Simulation summary

Rb$_{2}$Se (dirubidium selenide) (Fdd2, no. 43) by HSE06 (remark: without LO-TO splitting) -> maximum zone-center phonon frequency (no LO-TO splitting) 112 cm-1
ordered InP$_{0.25}$As$_{0.5}$Sb$_{0.25}$ (P$\bar{4}$m2, no. 115) by r2SCAN+D4 -> ΔE$_{f}$ -0.3 eV atom⁻¹
Mo$_{2}$Si (I4/mcm, no. 140) by LDA -> average volume per atom 14 Å³/atom
HfZrVN$_{3}$ (P3m1, no. 156) by PET-OMat-S (machine-learned potential) (remark: not the ground state) -> average volume per atom 11 Å³/atom
Pd$_{7}$Sn (Fm$\bar{3}$m, no. 225) by r2SCAN -> length of lattice vector a 7.908 Å, calculated density 11.60 g/cm^3, mean distance to the closest neighbouring atom 2.796 Å
15R-zinc(II) sulfide by PET-OMat-S+D3(BJ) (machine-learned potential) -> average volume per atom 19 Å³/atom; vs expt.: volume = 19.85 Å³/atom (15-layer polytype, diffraction)
LiZrPdGa (F$\bar{4}$3m, no. 216) by SOGGA -> m$_{e}$* 1.17 m0
Sr$_{8}$Pt$_{2}$PdAu (P$\bar{1}$, no. 2) by r2SCAN -> incompressibility 18 GPa